Simulation summary

SnTiSe₃Te (space group Cm) by r²SCAN+rVV10 → volume 26 Å³/atom
SnC₆Si (space group Amm2), uniaxial strain ∥ [010]: +2% by rev-vdW-DF2 → volume 16 Å³/atom
intermetallic Y₄CuAuZn₂ (space group Pmm2) by DFT-r2SCAN → volume 22 Å³/atom
AlB2 (space group P6/mmm) by DFT-PBEsol → volume 8 Å³/atom
intermetallic ZrPt₆Cu (space group P4/mmm), 4 GPa by DFT-PBEsol → volume 15 Å³/atom
LaAs (lanthanum arsenide) (space group Pm3̄m) by MACE-MPA-0 (machine-learned potential) → volume 26 Å³/atom [observed: LaAs (Fm-3m): volume = 28.72 Å³/atom (diffraction)]
Hf₂Nb₂WC₅ (hafnium niobium tungsten carbide) (space group R3m) by DFT-r2SCAN → volume 12 Å³/atom
InAlPAs (space group P3m1) by DFT-r2SCAN → volume 24 Å³/atom
RbLiH2Br2Cl2 (space group C2) by DFT-r2SCAN → volume 25 Å³/atom
beta-Cu₂As₂O₇ by PET-OMat-S (machine-learned potential) → volume 13 Å³/atom [observed: Cu2As2O7 (C2/c): volume = 12.40 Å³/atom (293 K, diffraction)]
intermetallic Ni₄PtAl₅ (space group P4/mmm) by DFT-PBEsol → volume 12 Å³/atom
La₂Sb (lanthanum antimonide) (space group I4/mmm), (001)-plane biaxial strain: +1.2% by DFT-r2SCAN → volume 34 Å³/atom [observed: unstrained La2Sb (I4/mmm): volume = 32.32 Å³/atom (diffraction)]
Ti₆P₂O (space group C2/m) by SevenNet-0 (machine-learned potential) → volume 14 Å³/atom
intermetallic CoNi₂Zn (space group P4/mmm) by MS2 → volume 11 Å³/atom
La₂Y₃LuO₉ (lanthanum yttrium lutetium oxide) (space group P3m1), (101̄0)-plane biaxial strain: +1.6% by DFT-HSE06 → volume 14 Å³/atom
Nb2MnIr2NiAl2 (space group P-4m2) by DFT-HSE06 → volume 14 Å³/atom
intermetallic Ir₅CoAl₄ (space group P4/mmm) by BEEF-vdW → volume 14 Å³/atom
intermetallic HfTi₃Co₂Au₂ (space group Cm), 10 GPa by MACE-MPA-0 (machine-learned potential) → volume 15 Å³/atom
Sc3Pt4Zn2 (space group C2/m) by HISS+SOC → volume 17 Å³/atom
β-GeS₂ (space group P2₁/c) by DFT (LDA) → volume 24 Å³/atom [observed: volume = 25.78 Å³/atom (diffraction)]
intermetallic LiPtNiGa (space group F4̄3m) by DFT (LDA) → volume 12 Å³/atom
MgHgZn₂TeSe₃ (space group Cm), (001)-plane biaxial strain: +3% by PET-OMat-S (machine-learned potential) → volume 28 Å³/atom
Zr₂WSi₂ (zirconium tungsten silicide) (space group P4/mbm) by DFT-HSE06 → volume 17 Å³/atom
CAtN (space group R3m) by r²SCAN+D3(BJ)+SOC → volume 27 Å³/atom